C10H20I8S4 (P-1): theory against experiment

Volume: calculated: r²SCAN+rVV10 16.15 Å³/atom | experiment: 16.38 Å³/atom (150 K, diffraction)